| Crystal | Space group | Case | Functional | Remark | Result | experiment |
|---|---|---|---|---|---|---|
| YScInN$_3$ | - | (010)-cut slab, about 7 Å thick (on the ordered crystal's own axes) | HSEsol | - | ionisation energy 4.55 eV | - |
| CoNi2Si6 | Immm | (001) surface, 5.7 Å film | RPBE | - | WF 4.76 eV | - |
| CoAl$_6$ | - | (100)-cut slab, about 9 Å thick ({310} on the underlying cubic axes), with Fe for the outermost Al | PBE | - | net spin moment 0.19 μ_B/atom | - |
| MgSiO$_3$ (magnesium metasilicate) | #12 | (100) surface, 15.6 Å film | MACE-MPA-0 (machine-learned potential) | - | surface energy γ 0.86 J/m² | - |
| PtCuSn$_2$ | #164 | (10$\bar{1}$0) surface, 7.1 Å film | PBE | - | average DOS within approximately ±0.2 eV of the Fermi level 0.442 states/eV per atom | - |
| NaTaO$_3$ (sodium tantalate) | #148 | - | PBE | doubtful | electron effective mass m* 2.02 m_0 | - |
| Ta2AsP | Imm2 | (010) surface, 5.1 Å film | PBE | - | average DOS within approximately ±0.2 eV of the Fermi level 0.814 states/eV per atom | - |
| WN (tungsten mononitride) | #164 | neutral vacant tungsten site (Va$_\text{W}$), 36-atom cell | PBEsol | - | average DOS within approximately ±0.4 eV of the Fermi level 0.409 states/eV per atom | - |
| orthorhombic GeS | Pnma | sheet, 2 layers | HSE06 | - | ionisation energy 5.46 eV | GeS (orthorhombic (GeS-type, Pnma)): ionisation energy = 5.7 eV (photoemission) |
| Hf3Sb2S3 | P-62m | (10-10) surface, 18.8 Å film | LAK | - | WF 4.48 eV | - |
| Ga$_2$Al$_2$N$_3$P | #156 | neutral vacant phosphorus site (Va$_\text{P}$), 32-atom cell, from the pure elements | PBE+D4 | doubtful: it includes the strain energy of another functional's geometry | energy of formation 0.16 eV | - |
| SrHfTe$_6$ | #38 | freestanding sheet, 1 layer | LDA+SOC | doubtful: it includes the strain energy of another functional's geometry | formation energy -0.61 eV per atom | - |
| D023 zirconium trialuminide | #139 | substitutional tantalum impurity at the zirconium site (Ta$_\text{Zr}$), 25% Ta | r2SCAN | - | lattice parameter a 3.968 Å; lattice constant c 17.04 Å; average distance from the impurity site to the 12 nearest atoms 2.858 Å; relative change in volume per atom -2.542 % | - |
| hexagonal lanthanum oxysulfide | #164 | neutral vacant lanthanum site (Va$_\text{La}$), 30-atom cell, from the pure elements | PBEsol | - | energy of formation 12.41 eV | - |
| nickeline (NiAs) | P63/mmc | (11-20) surface, 3.6 Å film | r2SCAN | - | average DOS within approximately ±0.4 eV of the Fermi level 0.505 states/eV per atom | - |
| SrGeTeS$_6$ | #149 | (11$\bar{2}$0) surface, 12.7 Å film | PBEsol | doubtful: the cells may differ in a second way, such as a distortion that only some of them made, so their differences needn't come from the stated change | computed energy gap 1.67 eV | - |
| GeTiO4 | Cmmm | (100) surface, 16.2 Å film | PBEsol | - | computed energy gap 1.15 eV | - |
| wurtzite magnesium selenide | #186 | (11$\bar{2}$0) surface, 6.3 Å film | r2SCAN | - | ionisation energy 6.30 eV | - |
| GaAl2AsP2 | Imm2 | - | PBE | - | mean interatomic distance between arsenic and its 4 nearest neighbouring atoms 2.468 Å | - |
| SnGe | F-43m | - | GFN1-xTB (tight binding) | - | Voigt–Reuss–Hill shear modulus 23.01 GPa; modulus of elasticity (Hill average) 61.75 GPa; elastic modulus C$_{11}$ 86.62 GPa; elastic modulus C$_{12}$ 54.35 GPa; elastic modulus C$_{44}$ 29.18 GPa; Hill-averaged Poisson ratio 0.342 | - |
| YSc$_2$AlN$_4$ | #160 | - | PBE | - | Voigt–Reuss–Hill shear modulus 121.4 GPa; modulus of elasticity (Hill average) 301.1 GPa; elastic modulus C$_{11}$ 364.2 GPa; elastic modulus C$_{12}$ 121.8 GPa; elastic modulus C$_{13}$ 88.16 GPa | - |
| ordered In0.25Ga0.25Al0.5N | Cm, #8 | (010) face, 8.1 Å film | PET-OMAD-S+D3(BJ) (machine-learned potential) | - | surface energy γ 2.23 J/m² | - |
| β-Sn | I41/amd | - | PBE+SOC | - | average DOS within approximately ±0.2 eV of the Fermi level 0.434 states/eV per atom; average electron speed at the Fermi level 13.31 10⁵ m/s | - |
| ordered AlP$_{0.5}$As$_{0.5}$ | #6 | - | PBE | - | lattice parameter a 6.881 Å; unit cell dimension b 3.973 Å; lattice constant c 9.725 Å | - |